First-principles data

formula  symmetry  method  remark  computed energy gap [eV]  expt.
CuFeO(PO4)  No. 62  r2SCAN+U  -  2.23  -
NaBi3Se5  C2/m  r2SCAN+rVV10  -  1.13  -
PbMg17Zn18Se18S18  No. 156  HSEsol  -  2.26  -
CuSbS3  No. 148  HSE  -  1.19  -
K16Bi7GaCl40 (potassium bismuth gallium chloride)  No. 8  HSEsol  -  4.35  -
Al31Ge16BiS16  No. 3  an optimally tuned hybrid with spin-orbit coupling  -  1.46  -
inverse perovskite Pr3SnN  -  HSE  4f levels left out  0.00  -
aluminate sodalite Sr4Al6O12S  -  HSE  -  4.46  -
La8Ti7Sb8SiO48  P312  HSE  -  4.76  -
ordered Sn0.75Si0.25O2  No. 154  HSE  -  3.88  -
ordered BeSn0.125Ge0.875As0.5P1.5  No. 1  r2SCANh  -  1.50  -
La2CuTe4 (lanthanum copper telluride)  No. 4  r²SCAN  -  0.00  -
W-Cr compound W4Cr5  No. 139  DFT-LDA  -  0.00  -
PtGeTe  No. 198  r2SCAN+rVV10  -  0.38  -
Nb3TeI3Cl4  P3m1  DD-r2SCANH with spin-orbit coupling  -  1.67  -
Ga2GeTe  No. 122  DD-RSH-CAM with spin-orbit coupling  -  0.90  -
GeS2  P42/nmc  HSE06+D3  -  2.35  GeS2 (amorphous): optical gap = 3.2 eV (298 K, approximate)
Tb3PSe2  No. 71  r²SCAN  4f levels left out  0.00  -
HgP2 (mercury phosphide)  No. 194  optB86b-vdW  -  0.46  -
CuAlTe2  I-42d  HSE  -  2.26  band gap = 2.06 eV (approximate)
GaTiF6 (gallium titanium fluoride)  No. 2  r2SCAN+U  -  1.96  -
BiInSe3  R3m  G0W0 with spin-orbit coupling  -  0.56  BiInSe3 (alloy, R-3m): band gap = 0.85 eV (film, optical)
η-Hf3N2  No. 166  HSE  -  0.00  -
ScSe2S  No. 11  r2SCAN+rVV10  -  0.00  -